Simulation summary

gadolinium gallium garnet (Ia-3d) / vdW-DF3-opt2 / formation energy -2.69 eV per atom
cesium manganese bromide (P63/mmc) / r2SCAN (remark: in its own antiferromagnetic order) / magnetic moment 0.00 μB per atom
B20 manganese monosilicide (P213) / r2SCAN+D4 / formation energy -0.38 eV per atom; vs experimental value: formation enthalpy -58.62 kJ/mol
C40 TaSi2 (P6422) / HSE06 / lattice constant a 4.775 Å / lattice constant c 6.554 Å; vs experimental value: a = 4.773, c = 6.552 Å (CrSi2 type)
3R-copper indium oxide / revPBE (remark: the highest polar mode's) / TO phonon at Γ 561 cm⁻¹
Ga3Nd3Ge2O10S3 (P-62c) / revPBE / lattice constant a 10.266 Å / lattice constant c 7.465 Å; vs experimental value: a = 10.016, c = 7.337 Å (hexagonal, single crystal)
body-centered tetragonal indium / vdW-DF2 / volume 32.9 Å³ per atom; vs experimental value: volume 25.49 Å³/atom (diffraction)
covellite CuS (P63/mmc) / PET-MAD, harmonic, on a structure that the potential relaxed and DFT didn't (remark: without LO-TO splitting) / highest zone-center phonon 440 cm⁻¹; vs experimental value: CuS (hexagonal covellite, P63/mmc): highest zone-centre phonon 474.6 cm⁻¹ (powder, nanostructure, Raman spectroscopy)